DFT results

r2SCAN meta-GGA predicts that Li2V2Se3S (P3m1) has a calculated band gap of 0.26 eV.
DFT (PBEsol) predicts that Co4RuNb (F-43m) (ε_biax = +1.5% in the (111) plane) has a volume of 12.1 Å³ per atom.
r2SCAN meta-GGA gives ordered HfSn0.5Ge0.5O4 (I-4m2) (shear strain of +2.25% between the [110] and [001] directions) an energy relative to the unstrained cell of 1.352 meV/atom and a shear stress of 1.538 GPa.
HSE06 hybrid DFT gives SrN6 (P21/m) (+1% uniaxial deformation along [100]) an onset of strong absorption (10 per μm) of 5.624 eV, a reflectance at 589 nm of 10.11 %, a refractive index at 589 nm of 1.932, an extinction coefficient at 589 nm of 0.000, a refractive index at 193 nm of 3.228 and an extinction coefficient at 193 nm of 1.490.
r2SCAN meta-GGA gives AlIn2PN4 (Pm) (at the lattice parameters of In2AlBN4) a density of states within about 0.2 eV of the Fermi level of 0.168 states/eV per atom.
TM gives Sn2O3H2 (R-3) an onset of strong absorption (10 per μm) of 3.620 eV, a reflectance at 589 nm of 11.79 %, a refractive index at 589 nm of 2.046, an extinction coefficient at 589 nm of 0.000, a refractive index at 193 nm of 1.933 and an extinction coefficient at 193 nm of 0.750.
DD-RSH-CAM predicts that Pb2GeO4 (I4/mmm) has a calculated band gap of 2.90 eV.
vdW-DF3-opt1 predicts that PtHf2Ge (P21/m) has a calculated band gap of 0.00 eV.
SevenNet-0+D3(BJ) (machine-learned potential) gives C30H36Br2N2O4 (P-1) a volume of 9.0 Å³ per atom. In the lab, it shows a volume of 9.52 Å³/atom (153 K, diffraction).
PET-OMat-S (machine-learned potential) predicts that ordered In0.5Ga0.375Al0.125As (P-4m2) has a lowest optical phonon at the zone centre (negative if imaginary) of 33.49 cm⁻¹.
r2SCAN meta-GGA gives FeSbO4 (I41md) (on the lattice of FeBiO4) (remark: doubtful: two programs disagree under PBEsol) a spin polarisation near the Fermi level of -3.32 %.
SCAN predicts that Na2WBr6 (Fm-3m) has a density of states within about 0.2 eV of the Fermi level of 1.024 states/eV per atom.
rVV10+SOC predicts that ordered VPtSe2.5Te1.5 (P3m1) has a largest spin moment on one atom of 1.531 μB and a largest orbital moment on one atom, in size of 0.056 μB.
rev-vdW-DF2 gives VZrS2Se2 (P-3m1) (at 3 GPa) a calculated band gap of 0.00 eV.
PET-MAD-S 1.6 (machine-learned potential) predicts that TaNaLi2Se2S2 (Fmm2) has a bulk modulus of 26 GPa.
DFT (PBEsol) predicts that Al2CO (R-3m) has a hole mass (harmonic mean over directions) of 0.619 m_e.